Computed values

formula	space group	lab value	theory	remark	result
AsAu₂SbTe₂	P2₁, #4	-	r2SCAN+rVV10	-	κ_L along a at room temperature (BTE, r2SCAN) 3.32 W/m-K; κ_lat,b (300 K, BTE, r2SCAN) 4.51 W/m-K; c-axis lattice thermal conductivity at room temperature from the Boltzmann transport equation with r2SCAN 0.51 W/m-K; MFP below which phonons contribute 50% of κ_lat at room temperature (r²SCAN, BTE) 39.5 nm; κ_L (avg., isotopically pure, 300 K, r2SCAN-BTE) 2.80 W/m-K; r2SCAN BTE 4ph share of heat-carrying phonon scattering at room temperature 13.0 %
Cs2Cd3Te4	P42/mcm	-	r2SCAN+rVV10	-	κ_L along a at room temperature (BTE, r2SCAN) 0.75 W/m-K; κ_lat,b (300 K, BTE, r2SCAN) 0.75 W/m-K; c-axis lattice thermal conductivity at room temperature from the Boltzmann transport equation with r2SCAN 0.54 W/m-K; MFP below which phonons contribute 50% of κ_lat at room temperature (r²SCAN, BTE) 14.5 nm; κ_L (avg., isotopically pure, 300 K, r2SCAN-BTE) 0.68 W/m-K; r2SCAN BTE 4ph share of heat-carrying phonon scattering at room temperature 14.8 %
HfSnO4	P21212	-	r2SCAN	-	κ_L along a at room temperature (BTE, r2SCAN) 15.26 W/m-K; κ_lat,b (300 K, BTE, r2SCAN) 14.65 W/m-K; c-axis lattice thermal conductivity at room temperature from the Boltzmann transport equation with r2SCAN 9.10 W/m-K; MFP below which phonons contribute 50% of κ_lat at room temperature (r²SCAN, BTE) 63.5 nm; κ_L (avg., isotopically pure, 300 K, r2SCAN-BTE) 13.16 W/m-K; r2SCAN BTE 4ph share of heat-carrying phonon scattering at room temperature 2.7 %
ordered InAs₀.₅P₀.₅	P4̄m2, #115	-	r2SCAN+rVV10	-	κ_L along a at room temperature (BTE, r2SCAN) 38.68 W/m-K; κ_lat,b (300 K, BTE, r2SCAN) 38.68 W/m-K; c-axis lattice thermal conductivity at room temperature from the Boltzmann transport equation with r2SCAN 36.00 W/m-K; MFP below which phonons contribute 50% of κ_lat at room temperature (r²SCAN, BTE) 949.9 nm; κ_L (avg., isotopically pure, 300 K, r2SCAN-BTE) 37.89 W/m-K; r2SCAN BTE 4ph share of heat-carrying phonon scattering at room temperature 33.0 %
ordered Hf₀.₅Zr₀.₅O₂	P2₁, #4	-	r2SCAN	-	κ_L along a at room temperature (BTE, r2SCAN) 8.54 W/m-K; κ_lat,b (300 K, BTE, r2SCAN) 10.10 W/m-K; c-axis lattice thermal conductivity at room temperature from the Boltzmann transport equation with r2SCAN 7.81 W/m-K; MFP below which phonons contribute 50% of κ_lat at room temperature (r²SCAN, BTE) 47.1 nm; κ_L (avg., isotopically pure, 300 K, r2SCAN-BTE) 8.86 W/m-K; r2SCAN BTE 4ph share of heat-carrying phonon scattering at room temperature 3.0 %
Mg₃N₄W	Pmn2₁, #31	-	r2SCAN	-	κ_L along a at room temperature (BTE, r2SCAN) 38.73 W/m-K; κ_lat,b (300 K, BTE, r2SCAN) 31.68 W/m-K; c-axis lattice thermal conductivity at room temperature from the Boltzmann transport equation with r2SCAN 41.81 W/m-K; MFP below which phonons contribute 50% of κ_lat at room temperature (r²SCAN, BTE) 207.2 nm; κ_L (avg., isotopically pure, 300 K, r2SCAN-BTE) 38.80 W/m-K; r2SCAN BTE 4ph share of heat-carrying phonon scattering at room temperature 2.2 %
X2-YSO	C2/c, #15	thermal conductivity 3.5 W/(m K) (polycrystal, 295 K, approximate measured value quoted from Tian 2016), thermal conductivity 1.95 W/(m K) (polycrystal, 295 K, hot disk)	r2SCAN	-	κ_L along a at room temperature (BTE, r2SCAN) 3.68 W/m-K; κ_lat,b (300 K, BTE, r2SCAN) 3.95 W/m-K; c-axis lattice thermal conductivity at room temperature from the Boltzmann transport equation with r2SCAN 3.64 W/m-K; MFP below which phonons contribute 50% of κ_lat at room temperature (r²SCAN, BTE) 27.8 nm; κ_L (avg., isotopically pure, 300 K, r2SCAN-BTE) 3.75 W/m-K; r2SCAN BTE 4ph share of heat-carrying phonon scattering at room temperature 7.3 %
CrO₆Rh₃	Pc, #7	-	r2SCAN	without scattering by spins	κ_L along a at room temperature (BTE, r2SCAN) 46.16 W/m-K; κ_lat,b (300 K, BTE, r2SCAN) 53.09 W/m-K; c-axis lattice thermal conductivity at room temperature from the Boltzmann transport equation with r2SCAN 56.05 W/m-K; κ_L (avg., isotopically pure, 300 K, r2SCAN-BTE) 51.81 W/m-K; max. principal κ_L (300 K, BTE, r2SCAN) 56.10 W/m-K
Cs₄Ge₂Hg₃Se₁₂Zn₃	C2, #5	-	r2SCAN	-	κ_L along a at room temperature (BTE, r2SCAN) 0.31 W/m-K; κ_lat,b (300 K, BTE, r2SCAN) 0.30 W/m-K; c-axis lattice thermal conductivity at room temperature from the Boltzmann transport equation with r2SCAN 0.21 W/m-K; MFP below which phonons contribute 50% of κ_lat at room temperature (r²SCAN, BTE) 25.2 nm; κ_L (avg., isotopically pure, 300 K, r2SCAN-BTE) 0.27 W/m-K; r2SCAN BTE 4ph share of heat-carrying phonon scattering at room temperature 20.6 %
Cd₃GeHgTe₆	P2₁, #4	-	r2SCAN	-	κ_L along a at room temperature (BTE, r2SCAN) 1.01 W/m-K; κ_lat,b (300 K, BTE, r2SCAN) 1.08 W/m-K; c-axis lattice thermal conductivity at room temperature from the Boltzmann transport equation with r2SCAN 0.97 W/m-K; MFP below which phonons contribute 50% of κ_lat at room temperature (r²SCAN, BTE) 103.3 nm; κ_L (avg., isotopically pure, 300 K, r2SCAN-BTE) 1.02 W/m-K; r2SCAN BTE 4ph share of heat-carrying phonon scattering at room temperature 16.1 %
ZnPt2O5	Cc	-	r2SCAN	-	κ_L along a at room temperature (BTE, r2SCAN) 10.24 W/m-K; κ_lat,b (300 K, BTE, r2SCAN) 12.29 W/m-K; c-axis lattice thermal conductivity at room temperature from the Boltzmann transport equation with r2SCAN 13.42 W/m-K; MFP below which phonons contribute 50% of κ_lat at room temperature (r²SCAN, BTE) 123.7 nm; κ_L (avg., isotopically pure, 300 K, r2SCAN-BTE) 12.43 W/m-K; r2SCAN BTE 4ph share of heat-carrying phonon scattering at room temperature 7.2 %
lithium disilicate	Aem2, #39	-	r2SCAN	-	κ_L along a at room temperature (BTE, r2SCAN) 9.04 W/m-K; κ_lat,b (300 K, BTE, r2SCAN) 10.56 W/m-K; c-axis lattice thermal conductivity at room temperature from the Boltzmann transport equation with r2SCAN 14.50 W/m-K; MFP below which phonons contribute 50% of κ_lat at room temperature (r²SCAN, BTE) 80.7 nm; κ_L (avg., isotopically pure, 300 K, r2SCAN-BTE) 11.46 W/m-K; r2SCAN BTE 4ph share of heat-carrying phonon scattering at room temperature 11.5 %
PtSe	P4₂/mmc, #131	-	r2SCAN	-	κ_L along a at room temperature (BTE, r2SCAN) 39.62 W/m-K; κ_lat,b (300 K, BTE, r2SCAN) 39.62 W/m-K; c-axis lattice thermal conductivity at room temperature from the Boltzmann transport equation with r2SCAN 34.49 W/m-K; MFP below which phonons contribute 50% of κ_lat at room temperature (r²SCAN, BTE) 180.0 nm; κ_L (avg., isotopically pure, 300 K, r2SCAN-BTE) 38.91 W/m-K; r2SCAN BTE 4ph share of heat-carrying phonon scattering at room temperature 8.8 %
ordered Hg₀.₅Zn₀.₅Te	P4̄m2, #115	-	r2SCAN	-	κ_L along a at room temperature (BTE, r2SCAN) 1.84 W/m-K; κ_lat,b (300 K, BTE, r2SCAN) 1.84 W/m-K; c-axis lattice thermal conductivity at room temperature from the Boltzmann transport equation with r2SCAN 1.20 W/m-K; MFP below which phonons contribute 50% of κ_lat at room temperature (r²SCAN, BTE) 15.7 nm; κ_L (avg., isotopically pure, 300 K, r2SCAN-BTE) 1.64 W/m-K; r2SCAN BTE 4ph share of heat-carrying phonon scattering at room temperature 29.5 %
AgCdGaTe₃	Cm, #8	-	r2SCAN+rVV10	-	κ_L along a at room temperature (BTE, r2SCAN) 1.42 W/m-K; κ_lat,b (300 K, BTE, r2SCAN) 1.88 W/m-K; c-axis lattice thermal conductivity at room temperature from the Boltzmann transport equation with r2SCAN 1.47 W/m-K; MFP below which phonons contribute 50% of κ_lat at room temperature (r²SCAN, BTE) 41.5 nm; κ_L (avg., isotopically pure, 300 K, r2SCAN-BTE) 1.61 W/m-K; r2SCAN BTE 4ph share of heat-carrying phonon scattering at room temperature 29.6 %
CuPd3O4	Cmmm	-	r2SCAN+rVV10	without scattering by electrons or spins	κ_L along a at room temperature (BTE, r2SCAN) 54.26 W/m-K; κ_lat,b (300 K, BTE, r2SCAN) 71.07 W/m-K; c-axis lattice thermal conductivity at room temperature from the Boltzmann transport equation with r2SCAN 62.68 W/m-K; κ_L (avg., isotopically pure, 300 K, r2SCAN-BTE) 68.88 W/m-K; max. principal κ_L (300 K, BTE, r2SCAN) 71.07 W/m-K